Simulation summary

| crystal | symmetry | system | functional | volume [Å³/atom] | measured |
|---|---|---|---|---|---|
| inverse Heusler Mn₂RuSn | - | - | DFT-r2SCAN | 15.4 | - |
| OSb₂Sc₄ | I4/mmm | - | DFT-r2SCAN | 20.0 | - |
| EuGe₃Pt | I4mm | - | DFT-PBE | 20.6 | volume 20.05 Å³/atom (293 K, diffraction) |
| CuCoO2 | P63/mmc | no spin | r2SCAN+U | 9.8 | CuCoO2 (R-3m): volume 10.05 Å³/atom (diffraction) |
| Be₄MoNb | P6₃mc | - | DFT-r2SCAN | 11.0 | - |
| Cl₅H₄K | I4₁md | - | r2SCAN+rVV10 | 23.6 | - |
| Li₂N₂Ti | P4̄m2 | - | DFT-HSE06 | 9.8 | - |
| Ag₂AsIrO₆ | P1̄ | - | DFT-r2SCAN | 13.3 | - |
| Cl₁₀N₂Si₅Te₂ | P1 | - | r2SCAN+D4 | 29.6 | - |
| Cs₂EuMg₂Te₄ | Ibam | - | DFT-PBE | 44.0 | - |
| CsO₄SrTa | P4/nmm | - | DFT-r2SCAN | 16.6 | - |
| AgMoNbO₆ | Pnma | - | r2SCAN+rVV10 | 13.4 | - |
| CrO₄Pd | Pmn2₁ | - | DFT-r2SCAN | 12.6 | - |
| potassium metavanadate | Pm3̄m | - | DFT-PBE | 11.2 | KVO3 (Pbcm): volume 15.87 Å³/atom (diffraction) |
| LaPt2Sn | P63/mmc | - | DFT-r2SCAN | 22.2 | - |
| AsRuSb | Pmn2₁ | - | DFT-r2SCAN | 19.1 | - |
| silver niobate | Pm3̄m | - | r2SCAN+rVV10 | 12.3 | AgNbO3 (Pbcm): volume 12.15 Å³/atom (292 K, diffraction) |
| Ni₇Zr₂ | C2/m | - | DFT-r2SCAN | 12.6 | volume 12.76 Å³/atom (diffraction) |
| Mn3Ga2O8 | C2/m | - | DFT-r2SCAN | 11.3 | - |
| HfP₂S₆ | Fdd2 | - | r2SCAN+rVV10 | 26.1 | - |
| BiLiS₂ | R3̄m | - | HSE06+D3 | 19.9 | - |
| Na4AsI | I41/amd | - | r2SCAN+rVV10 | 30.3 | - |
| LiMgPdSn-type CoFeMnSi | - | - | DFT-r2SCAN | 10.8 | - |
| Li₂LuO₄Y | I4̄m2 | - | DFT-r2SCAN | 12.3 | - |
| BiRbSr | P4/nmm | - | DFT-HSE06 | 48.2 | - |
| Ir₂TaZn | Fm3̄m | - | DFT-PBE | 15.3 | - |
| Fe2O3 | Pnma | - | r2SCAN+U | 17.2 | Fe2O3 (R-3c): volume 10.06 Å³/atom (diffraction) |
| ordered K₀.₅Li₀.₅F | Cmce | - | r2SCAN+rVV10 | 14.0 | - |
| O₆SrU₂ | P3₁12 | without spin polarization | DFT-r2SCAN | 13.2 | - |
| Al₂Na₂O₅Zn | C2/m | - | DFT-r2SCAN | 9.5 | - |
| B₁₂Ir₂Ta₅ | R3m | - | DFT-PBE | 9.8 | - |
| Zr2TiS6 | P-31m | - | r2SCAN+D4 | 22.0 | - |